DFT results

| Formula | Symmetry | observed | Functional | Result |
|---|---|---|---|---|
| tetragonal Cr1 O5 Sr2 Y1 | P4/nmm | - | r2SCAN+U | magnetic moment 0.0 μB/atom |
| cubic Mn2 Nb1 Sn1 | Fm3̄m | - | r2SCAN meta-GGA | average volume per atom 17 Å³ per atom |
| tetragonal Al2 Ga1 Ni4 | I4/mmm | - | the RPA on formation and cohesion (on r2SCAN's orbitals) | RPA formation energy -0.47 eV/atom; RPA atomization energy per atom 4.21 eV/atom |
| monoclinic Cu1 Ga3 O6 | P2/c | - | r2SCAN meta-GGA | volumetric mass density 6.39 g/cm3; E_compound − E_competing phases 35 meV/atom; E_coh 4.63 eV/atom |
| tetragonal Ba1 O6 U2 | P4/mmm | - | r2SCAN+U | bulk modulus B 151 GPa |
| triclinic Mo1 Ni2 O6 | P1 | - | r2SCAN+U | ΔHf -1.4 eV/atom |
| CaMg3Zn2Bi4 | C2/m | - | r2SCAN+rVV10 | average volume per atom 27 Å³ per atom |
| BaGeIrO6 | P312 | - | r2SCAN meta-GGA | bulk modulus B 106 GPa |
| Mg3Ru2In5 | Pm | - | r2SCAN meta-GGA | magnetic moment 0.0 μB/atom |
| monoclinic Cu2 Li2 O3 | C2 | - | r2SCAN+U | site magnetic moment (max.) 0.66 μ_B; saturation magnetization 0.01 T; abs((N_↑ − N_↓)/(N_↑ + N_↓)) at EF 2 % |
| rhombohedral Ag12 Au4 Se1 Te7 | R3 | - | HSE06 with spin-orbit coupling | calculated bandgap 0.6 eV |
| tetragonal Fe1 In1 O4 Zn1 | P4₁22 | - | r2SCAN+U | volumetric mass density 6.13 g/cm3; E_compound − E_competing phases 61 meV/atom |
| monoclinic Na2 Ni2 O12 S3 | C2/c | - | r2SCAN+U | G 40 GPa; Young modulus 100 GPa |
| Mn3Cr2Ge3O12 | Ia-3d | - | r2SCAN+U | ΔHf -2.1 eV/atom |
| orthorhombic Ga2 Hf1 O3 | Cmcm | - | r2SCAN meta-GGA | volumetric mass density 5.35 g/cm3; E_compound − E_competing phases 449 meV/atom; E_coh 5.47 eV/atom |
| monoclinic O1 Zr3 | C2/m | O1 Zr3 (R-3c): volume = 17.83 Å³/atom (diffraction) | r2SCAN meta-GGA | average volume per atom 18 Å³ per atom |
| hexagonal Mo2 N3 Ta1 | P6̄m2 | - | r2SCAN meta-GGA | volumetric mass density 11.19 g/cm3; E_compound − E_competing phases 64 meV/atom; E_coh 6.35 eV/atom; total density of states (TDOS) at EF 0.34 per eV per atom |
| MgMo2O4 | Ima2 | - | r2SCAN+U | magnetic moment 0.0 μB/atom |
| monoclinic Fe2 Ge1 Si1 | P2₁ | FeSi0.5Ge0.5 (alloy, cubic FeSi type, P213): saturation moment per atom = 0.1 μB (polycrystal, 5 K, spontaneous moment, SQUID magnetometry) | r2SCAN meta-GGA | site magnetic moment (max.) 1.80 μ_B; saturation magnetization 0.00 T; abs((N_↑ − N_↓)/(N_↑ + N_↓)) at EF 0.00 %; magnetic energy difference ΔE = E_other − EFM (lowest-energy other order) -27 meV per magnetic atom |
| Sb2SiTe5 | P2/m | - | r2SCAN+rVV10 | ΔHf -0.1 eV/atom |
| Zn4O2NF | I-4 | - | AFQMC on the volume (with the RPA's size correction) | AFQMC equilibrium volume 12.54 Å³ per atom; volume correction ΔV/V from AFQMC 1.0 %; B0 (AFQMC) 126 GPa |
| rhombohedral Bi1 Cu1 In1 Se4 | R3̄m | - | r2SCAN+rVV10 | volumetric mass density 6.68 g/cm3; E_compound − E_competing phases 32 meV/atom; E_coh 3.31 eV/atom; total density of states (TDOS) at EF 0.22 per eV per atom |
| orthorhombic Cu2 Ni2 O5 | Pnnm | - | r2SCAN+U | average volume per atom 10 Å³ per atom |
| triclinic Au2 Sb1 V1 | P1̄ | - | r2SCAN+rVV10 | magnetic moment 0.0 μB/atom |